{"formula": "HfZrNi2Sn2", "sg": "#160", "xc": "LDA", "calculated smallest valence-to-conduction band gap at the same k-point [eV]": 0.905}
{"formula": "Si2CGe", "sg": "#31", "case": "(100)-oriented surface, 6.9-Å-thick slab", "xc": "GGA-PBE", "calculated smallest valence-to-conduction band gap at the same k-point [eV]": 0.758}
{"formula": "B3As2Sb", "sg": "#156", "case": "(11-20)-oriented surface, 7.0-Å-thick slab", "xc": "r²SCAN", "calculated smallest valence-to-conduction band gap at the same k-point [eV]": 0.894}
{"formula": "GeHfO4", "sg": "#186", "case": "(10-10)-oriented surface, 5.2-Å-thick slab", "xc": "r²SCAN", "calculated smallest valence-to-conduction band gap at the same k-point [eV]": 1.583}
{"formula": "ThSiO4", "sg": "I41/amd", "case": "(110) surface, 10.1 Å film", "xc": "HSEsol", "calculated smallest valence-to-conduction band gap at the same k-point [eV]": 5.762}
{"formula": "α-CsCl", "sg": "Pm-3m", "xc": "HSE06@PBE", "calculated smallest valence-to-conduction band gap at the same k-point [eV]": 6.649, "measured": "band gap 8.2 eV"}
{"formula": "Sc3In2N5", "sg": "C2/m", "xc": "HSEsol", "calculated smallest valence-to-conduction band gap at the same k-point [eV]": 2.587}
{"formula": "Ga3Al2As2Sb3", "sg": "#160", "case": "(11-20)-oriented surface, 6.4-Å-thick slab", "xc": "GGA-PBE", "calculated smallest valence-to-conduction band gap at the same k-point [eV]": 0.307}
{"formula": "ZrOS", "sg": "P213", "xc": "HSE06@PBE", "calculated smallest valence-to-conduction band gap at the same k-point [eV]": 4.497}
{"formula": "AuAgI2", "sg": "#160", "case": "(11-20)-oriented surface, 9.1-Å-thick slab", "xc": "PBE0@PBE", "remark": "doubtful: the cells may differ in a second way, such as a distortion that only some of them made, so their differences needn't come from the stated change", "calculated smallest valence-to-conduction band gap at the same k-point [eV]": 3.432}
{"formula": "ordered Ga0.5Al0.5Sb", "sg": "#160", "case": "(11-20)-oriented surface, 8.8-Å-thick slab", "xc": "r²SCAN", "calculated smallest valence-to-conduction band gap at the same k-point [eV]": 1.245}
{"formula": "Zn2PI", "sg": "#160", "case": "sheet, 3-layer slab", "xc": "HSE06@PBE", "calculated smallest valence-to-conduction band gap at the same k-point [eV]": 1.905}
{"formula": "SnSi2CGe2", "sg": "#156", "case": "(11-20)-oriented surface, 3.8-Å-thick slab", "xc": "HSE", "calculated smallest valence-to-conduction band gap at the same k-point [eV]": 1.371}
{"formula": "ordered GaP0.5As0.5", "sg": "#115", "xc": "PBEsol+D3", "calculated smallest valence-to-conduction band gap at the same k-point [eV]": 1.230, "measured": "GaP0.5As0.5 (alloy, F-43m): smallest direct gap 2.04 eV (polycrystal, 1e+17 carriers per cm³, 300 K, electroreflectance)"}
{"formula": "rock-salt ScN", "case": "(001)-oriented surface, 11.3-Å-thick slab", "xc": "PBE0", "calculated smallest valence-to-conduction band gap at the same k-point [eV]": 1.733, "measured": "bulk ScN (rock-salt, Fm-3m): smallest direct gap 2.1 eV"}
{"formula": "B2NP", "sg": "#156", "case": "(11-20)-oriented surface, 5.8-Å-thick slab", "xc": "HSE", "calculated smallest valence-to-conduction band gap at the same k-point [eV]": 1.829}
{"formula": "AgBiPI", "sg": "#160", "case": "(11-20)-oriented surface, 4.1-Å-thick slab", "xc": "HSE", "calculated smallest valence-to-conduction band gap at the same k-point [eV]": 1.549}
{"formula": "BaMg2P2", "sg": "#164", "case": "(11-20)-oriented surface, 8.8-Å-thick slab", "xc": "GGA-PBE", "calculated smallest valence-to-conduction band gap at the same k-point [eV]": 1.490}
{"formula": "ordered Mg0.5Zn0.5O", "sg": "#187", "case": "(11-20)-oriented surface, 5.2-Å-thick slab", "xc": "HSE06@PBE", "calculated smallest valence-to-conduction band gap at the same k-point [eV]": 3.976, "measured": "Mg0.5Zn0.5O (alloy, P63mc): band gap 4.5 eV (film)"}
{"formula": "CdHgSTe", "sg": "#160", "case": "(11-20)-oriented surface, 8.7-Å-thick slab", "xc": "r²SCAN", "calculated smallest valence-to-conduction band gap at the same k-point [eV]": 1.285}
{"formula": "CdHgZnTe3", "sg": "Imm2", "xc": "HSE06@PBE", "calculated smallest valence-to-conduction band gap at the same k-point [eV]": 0.963}
{"formula": "ordered Sn0.5Ge0.5O2", "sg": "#65", "case": "(010)-oriented surface, 13.3-Å-thick slab", "xc": "GGA-PBE", "calculated smallest valence-to-conduction band gap at the same k-point [eV]": 0.843}
{"formula": "SnGe2Se2Te", "sg": "#156", "xc": "r²SCAN", "calculated smallest valence-to-conduction band gap at the same k-point [eV]": 0.539}
{"formula": "α-GeTe", "sg": "R3m", "case": "(11-20) surface, 4.2 Å film", "xc": "HSE06@PBE", "calculated smallest valence-to-conduction band gap at the same k-point [eV]": 1.149}
{"formula": "ordered In0.5Ga0.5Se", "sg": "#164", "case": "sheet, 1-layer", "xc": "PBE+D3", "calculated smallest valence-to-conduction band gap at the same k-point [eV]": 1.690}
{"formula": "monoclinic AlGaO3", "case": "(100)-oriented surface, 17.7-Å-thick slab", "xc": "GGA-PBE", "calculated smallest valence-to-conduction band gap at the same k-point [eV]": 2.977, "measured": "AlGaO3 (alloy, R-3c): band gap 6.45 eV (film, XPS energy-loss onset)"}
{"formula": "InGaO3", "sg": "#148", "case": "(0001)-oriented surface, 4.7-Å-thick slab", "xc": "GGA-PBEsol", "calculated smallest valence-to-conduction band gap at the same k-point [eV]": 1.385, "measured": "bulk InGaO3 (β-Ga2O3 type, C2/m): band gap 3.3 eV (approximate)"}
{"formula": "Ga2AlNP2", "sg": "#8", "case": "(010)-oriented surface, 3.7-Å-thick slab", "xc": "PBE0@PBE", "calculated smallest valence-to-conduction band gap at the same k-point [eV]": 4.156}
{"formula": "ZrO2", "sg": "#29", "case": "(100)-oriented surface, 10.6-Å-thick slab", "xc": "HSE06@PBE", "remark": "doubtful: the cells may differ in a second way, such as a distortion that only some of them made, so their differences needn't come from the stated change", "calculated smallest valence-to-conduction band gap at the same k-point [eV]": 5.639, "measured": "bulk ZrO2 (monoclinic, P21/c): smallest direct gap 5.3 eV (electron energy loss spectroscopy)"}
{"formula": "ordered InSe0.5S0.5", "sg": "#8", "xc": "PBE+D3(BJ)", "calculated smallest valence-to-conduction band gap at the same k-point [eV]": 0.553}
{"formula": "Ba3In2O6", "sg": "#139", "case": "(101)-oriented surface, 12.4-Å-thick slab", "xc": "rev-vdW-DF2", "calculated smallest valence-to-conduction band gap at the same k-point [eV]": 1.242}
{"formula": "ordered AlP0.5As0.5", "sg": "#160", "case": "(11-20)-oriented surface, 13.8-Å-thick slab", "xc": "LDA", "calculated smallest valence-to-conduction band gap at the same k-point [eV]": 1.187}